Computed values

Compound; Symmetry; expt.; Method; Result
GaIrNiSrGe; P4/nmm; -; r²SCAN; "density 8.78 g/cm³; energy above competing phases 31 meV/atom; cohesive energy 4.62 eV/atom; states at Fermi level 0.50 per eV per atom"
K2NiO2; I4/mmm; -; r2SCAN+U; "density 2.85 g/cm³; energy above competing phases -27 meV/atom"
Dy-Ir-Ga compound Dy2Ir3Ga9; Cmcm; -; r²SCAN; "density 11.03 g/cm³; energy above competing phases -62 meV/atom; states at Fermi level 0.25 per eV per atom"
Ra-Al compound RaAl4; I4/mmm; -; r²SCAN; "density 4.49 g/cm³; energy above competing phases -81 meV/atom; cohesive energy 3.35 eV/atom; states at Fermi level 0.23 per eV per atom"
Ba8Hf6O19(O2); P1; -; r²SCAN; "density 7.77 g/cm³; energy above competing phases 33 meV/atom; cohesive energy 6.70 eV/atom"
AlAs; Pbam; AlAs (F-43m): density 3.73 g/cm³ (300 K), cohesive energy 3.82 eV per atom (with the zero-point energy taken out); r²SCAN; "density 3.63 g/cm³; energy above competing phases 43 meV/atom; cohesive energy 3.81 eV/atom"
natisite-type VLi2SiO5; -; -; r²SCAN; "density 3.21 g/cm³; energy above competing phases -7 meV/atom; cohesive energy 5.69 eV/atom"
tetragonal Pb3O4; -; density 9100 kg/m³, or 9.1 g/cm³ (minium), cohesive energy 3.3927 eV per atom (tetragonal, 0 K); r²SCAN; "density 8.64 g/cm³; energy above competing phases -25 meV/atom; cohesive energy 3.97 eV/atom"
KZnAs; P63/mmc; -; r²SCAN; "density 3.79 g/cm³; energy above competing phases -103 meV/atom; cohesive energy 2.34 eV/atom"
AcInO3; Imma; -; r²SCAN; "density 8.82 g/cm³; energy above competing phases 15 meV/atom; cohesive energy 5.66 eV/atom"
vanadium nitride V14N15; P-6m2; -; r²SCAN; "density 6.23 g/cm³; energy above competing phases 59 meV/atom; cohesive energy 5.98 eV/atom; states at Fermi level 0.19 per eV per atom"
ordered Zr0.5Ti0.5O2; C2/c; Zr0.5Ti0.5O2 (orthorhombic, Pbcn): density 5.15 g/cm³ (theoretical density from unit cell); r2SCAN+U; density 5.28 g/cm³
aluminum rhodium oxide Al3RhO6; R3; -; r²SCAN; "density 5.14 g/cm³; cohesive energy 5.99 eV/atom"
scandium zirconium thallium carbide Sc2Zr2Tl4C3; R-3m; -; r²SCAN; "density 8.88 g/cm³; energy above competing phases 5 meV/atom; cohesive energy 5.19 eV/atom; states at Fermi level 0.20 per eV per atom"
IrInTeS3; P3m1; -; r2SCAN+rVV10; "density 6.43 g/cm³; energy above competing phases 204 meV/atom; cohesive energy 4.03 eV/atom"
inverse spinel Al2MgO4; P4122; "Al2MgO4 (Fd-3m): cohesive energy 6.101 eV per atom; Al2MgO4 (spinel, Fd-3m): density 3.58 g/cm³ (transparent ceramic)"; r²SCAN; "density 3.65 g/cm³; energy above competing phases 19 meV/atom; cohesive energy 6.13 eV/atom"
TaTe2Cl6; P-1; -; r2SCAN+rVV10; "density 4.24 g/cm³; energy above competing phases -1 meV/atom; cohesive energy 3.55 eV/atom"
Mo2AgLi5Te3Se4; P312; -; r2SCAN+rVV10; "density 5.43 g/cm³; energy above competing phases 98 meV/atom; cohesive energy 3.58 eV/atom"
HfV9O25; P-1; -; r2SCAN+U; "density 3.89 g/cm³; energy above competing phases 59 meV/atom"
Y2BiGaO7; P-1; -; r²SCAN; "density 6.57 g/cm³; cohesive energy 5.57 eV/atom"
Cu2BiSr4RbO8; P-1; -; r²SCAN; "density 5.78 g/cm³; energy above competing phases 36 meV/atom; cohesive energy 4.61 eV/atom"
MgLaSiO4F; C2/c; -; r2SCAN+rVV10; "density 4.73 g/cm³; cohesive energy 6.46 eV/atom"
yttrium scandium silicide Y2ScSi2; P4/mbm; -; r²SCAN; "density 4.15 g/cm³; energy above competing phases -3 meV/atom; cohesive energy 5.15 eV/atom; states at Fermi level 0.54 per eV per atom"
copper gold silicide Cu5Au4Si; Cmmm; -; r²SCAN; "density 13.46 g/cm³; energy above competing phases 28 meV/atom; cohesive energy 3.81 eV/atom; states at Fermi level 0.28 per eV per atom"